First-principles data

Q: What does PBE+D3(BJ) give for rhombohedral ordered AlSe$_{0.5}$S$_{0.5}$ (No. 160) (biaxially strained by -1.2% in the (0001) plane)?
A: The average electron effective mass is 0.50 m0.

Task: estimate the BLYP result for CaBe2Ge2-type SrPt$_2$As$_2$.
Answer: DOS within ~0.2 eV of E$_F$ 0.563 states/eV per atom

Task: estimate the LDA result for tetragonal Mn$_5$CdTe (No. 123).
Answer: computed electronic band gap 0.00 eV

Q: What does PBEsol+D3(BJ) give for a sheet of CuInTe2?
A: The electron affinity (EA) is 3.40 eV.

Q: What does PBE+D3(BJ) give for Sb (R-3m)?
A: The theoretical density is 7.050 g/cm3, the mean NN distance is 3.061 Å, the a-axis lattice constant is 4.322 Å, the lattice parameter c is 5.320 Å and the smallest separation between any antimony atom and another atom is 3.061 Å.
In experiments on Sb (alpha (grey), rhombohedral, R-3m), the density is 6.68 g/cm³ (298 K).

Q: What does PBE+D4 give for low quartz (SiO$_2$)?
A: The computed electronic band gap is 6.33 eV.
In experiments on it, the band gap is 9.0 eV (quartz, approximate).

Q: What does MACE-MPA-0 (machine-learned potential) give for monoclinic ordered GaP$_{0.25}$As$_{0.25}$Sb$_{0.5}$ (No. 8) (remark: without LO-TO splitting)?
A: The maximum zone-center phonon frequency (no LO-TO splitting) is 329 1/cm.

Q: What does PET-OMat-S (machine-learned potential) give for orthorhombic VWN$_2$ (No. 31) (biaxially strained by +3% in the (001) plane)?
A: The strain energy is 13.06 meV per atom and the mean in-plane normal stress in the tension-positive convention is 6.780 GPa.

Task: estimate the LDA result for TiAs (P63/mmc) (-1% biaxial strain in the (0001) plane).
Answer: DOS within ~0.2 eV of E$_F$ 0.453 states/eV per atom

Task: estimate the LDA result for monoclinic HfPdS$_4$ (No. 10).
Answer: formation energy per atom -0.96 eV per atom

Task: estimate the PET-OMat-S (machine-learned potential) result for rhombohedral ordered Mg$_{0.5}$Hg$_{0.5}$Se$_{0.5}$Te$_{0.5}$ (No. 160).
Answer: Hill shear modulus 13.92 GPa, VRH Young's modulus 37.17 GPa, C$_{11}$ 63.05 GPa, C$_{12}$ 30.46 GPa, C$_{13}$ 23.28 GPa and C$_{33}$ 59.21 GPa

Task: estimate the LDA result for orthorhombic TaHf$_2$C$_3$ (No. 71).
Answer: computed electronic band gap 0.00 eV

Q: What does PBE+U give for orthorhombic TlNiZrF$_7$ (No. 63)?
A: The a-axis lattice constant is 6.569 Å, the b-axis length is 11.37 Å and the lattice parameter c is 8.106 Å.

Task: estimate the EAM (force field) result for L1₂-ordered Pt$_3$Ag.
Answer: lowest q = 0 optical phonon frequency ν$_{opt}$ (minus sign if imaginary) 103.6 1/cm

Q: What does HSEsol give for an isolated sheet of ordered Sb$_2$S$_{1.5}$Te$_{1.5}$ (biaxially strained in plane by +2%)?
A: The computed electronic band gap is 1.16 eV.

Task: estimate the PBE result for tetragonal VO (No. 139).
Answer: DOS within ~0.4 eV of E$_F$ 0.537 states/eV per atom and highest spin magnetic moment among all atomic sites 2.011 μ_B

Task: estimate the PBEsol result for tetragonal K$_3$TaO$_8$ (No. 121) (biaxially strained by +0.75% in the (001) plane).
Answer: lowest q = 0 optical phonon frequency ν$_{opt}$ (minus sign if imaginary) 27.83 1/cm, direction-averaged optical dielectric constant 2.734, static refractive index n(0) averaged over directions 1.653 and refractive index difference n$_e$ − n$_o$ 0.010

Task: estimate the PBEsol result for tetragonal PtPdGe (No. 119).
Answer: theoretical density 12.71 g/cm3, mean NN distance 2.519 Å, a-axis lattice constant 3.976 Å, lattice parameter c 6.185 Å and ⟨d⟩ from the Pd site to its 8 NNs 2.665 Å

Q: What does PBEsol give for tetragonal InGa$_2$P$_3$ (No. 119) ([100], [001] shear strain component = +4.5%) (remark: doubtful)?
A: The average electron effective mass is 0.19 m0.

Q: What does PBEsol give for tetragonal Cu$_{10}$Hg$_2$Sb$_4$S$_{13}$ (No. 121)?
A: The volume is 19.4 A^3/atom.

Q: What does SCAN give for rock-salt TaC (Fm-3m)?
A: The DOS within ~0.2 eV of E$_F$ is 0.301 states/eV per atom and the Fermi-surface average of v$_F$ is 10.06 10⁵ m/s.

Task: estimate the r2SCAN+SOC result for rhombohedral Ti$_2$Si$_4$C$_5$ (No. 166).
Answer: DOS within ~0.4 eV of E$_F$ 0.223 states/eV per atom

Task: estimate the PBE result for oP10-FeB$_4$ (at a pressure of 5 GPa).
Answer: volume 7.1 A^3/atom
Experimentally, FeB4 (Pnnm) at ambient pressure has a volume of 7.28 Å³/atom (diffraction).

Task: estimate the PBEsol result for orthorhombic Co$_3$Ni$_2$Cu$_3$Al$_8$ (No. 25) (at a pressure of 20 GPa).
Answer: volume 10.8 A^3/atom

Task: estimate the PBE+SOC result for tetragonal TlGaBi$_2$ (No. 123) (same cell size and shape as TlInBi$_2$).
Answer: DOS within ~0.2 eV of E$_F$ 0.549 states/eV per atom

Q: What does SevenNet-l3i5+D3(BJ) (machine-learned potential) give for trigonal Gd$_2$O$_2$Se (No. 164) (uniaxial strain ∥ [0001]: +1.5%, transverse dimensions constant) (remark: without LO-TO splitting)?
A: The maximum zone-center phonon frequency (no LO-TO splitting) is 405 1/cm.

Task: estimate the PET-OMat-S (machine-learned potential) result for tetragonal YFe$_4$Al$_8$ (No. 139).
Answer: formation energy per atom -0.43 eV per atom

Q: What does r²SCAN give for rhombohedral CaRu$_2$ZrO$_6$ (No. 155) (at a pressure of 5 GPa)?
A: The DOS within ~0.2 eV of E$_F$ is 0.369 states/eV per atom, the spin polarisation near the Fermi level is -98.51 % and the highest spin magnetic moment among all atomic sites is 0.778 μ_B.

Q: What does PBEsol+D3(BJ) give for InGaSb2 (P3m1)?
A: The formation energy per atom is -0.01 eV per atom.

Task: estimate the vdW-DF2 result for zinc-blende AlP (biaxially strained by +2% in the (111) plane).
Answer: volume 22.7 A^3/atom

Task: estimate the optB88-vdW result for cubic LiMgAgSn (No. 216).
Answer: C$_{44}$ 39.90 GPa and Poisson's ratio (Voigt–Reuss–Hill average) 0.385

Task: estimate the GFN1-xTB (tight binding) result for 51R-SiC.
Answer: volume 11.3 A^3/atom
When it is measured, the volume is 10.34 Å³/atom (51-layer polytype, diffraction).